UMo4C4 (space group I4/m) was studied in hybrid DFT (HSE06), where its V/N equals 11.8 A^3/atom.
zinc-blende TaC was studied in hybrid DFT (HSE06), where its V/N equals 13.8 A^3/atom. Experiment gives TaC (Fm-3m) a volume of 11.04 Å³/atom (diffraction).